formula  symmetry  functional  remark  formation energy from the elements [eV atom⁻¹]  expt.
Ti2HgBr4  C2/m  rev-vdW-DF2  -  -1.18  -
triclinic ordered AgInS$_{1.5}$Te$_{0.25}$Se$_{0.25}$  P1, #1  DFT-HSE06  doubtful: it includes the strain energy of another functional's geometry  -0.52  -
Rb4ZrTiAs4  I222  DFT-PBEsol  -  -0.62  -
trigonal Nb$_3$W$_2$Mo$_4$  P$\bar{3}$m1, #164  MACE-MPA-0 (machine-learned potential)  -  -0.10  -
D022 TiAl$_3$  -  DFT-PBEsol  -  -0.41  formation enthalpy -148 kJ/mol (at 298 K, by direct reaction calorimetry)
rhombohedral Zr$_2$W$_3$Cr  R$\bar{3}$m, #166  PET-OMat-S (machine-learned potential)  -  -0.10  -
tetragonal Na$_2$H$_4$InO$_4$I  P4/nmm, #129  DFT (LDA)  doubtful: it includes the strain energy of another functional's geometry  -1.47  -
orthorhombic Ni$_3$Au$_2$AgSn$_2$  Amm2, #38  OFR2  doubtful: it includes the strain energy of another functional's geometry  0.04  -
monoclinic Li$_2$BaGeS$_3$Se  Cm, #8  DFT-HSE06  -  -1.36  -
tetragonal LaZn$_3$Al  I4mm, #107  DFT-PBEsol  -  -0.36  -
Ba2Zr2N5  P4/mmm  DFT-PBEsol  -  -0.90  -
cubic TiCoP  F$\bar{4}$3m, #216  PET-OMat-S (machine-learned potential)  -  -1.02  -
tetragonal BaMgCu  P4/nmm, #129  DFT-PBEsol  -  -0.01  -
trigonal Ga$_3$PAsSb  P3m1, #156  DFT-PBEsol  -  -0.22  -
monoclinic ordered Hf$_{0.5}$Zr$_{0.5}$Se$_{1.5}$Te$_{0.5}$  Pm, #6  r²SCAN+rVV10  -  -1.42  -
VO2  Fm-3m  DFT-r2SCAN  -  -2.35  VO2 (P21/c): formation enthalpy -717.6 kJ/mol (298.15 K)
Hf3PdCoCuAl3  P-6  DFT-r2SCAN  -  -0.60  -
monoclinic Y$_2$PdGe  P2$_1$/m, #11  DFT-r2SCAN  -  -1.00  -
hexagonal La$_2$PtAs$_2$  P6$_3$/mmc, #194  PET-OMAD-S (machine-learned potential)  -  -1.38  -
monoclinic In$_2$Ge$_2$O$_7$  -  DFT (LDA)  doubtful: it includes the strain energy of another functional's geometry  -1.91  -
orthorhombic SnIr$_3$O$_8$  Immm, #71  DFT-PBEsol  -  -1.04  -
monoclinic In$_2$Al$_2$BP$_5$  Cm, #8  r²SCAN+D4  doubtful: it includes the strain energy of another functional's geometry  -0.37  -
orthorhombic SnSi$_5$  C222, #21  DFT-r2SCAN  -  0.09  -
tetragonal K$_2$SnCl$_4$I$_2$  I4/mmm, #139  DFT-PBEsol  -  -1.33  -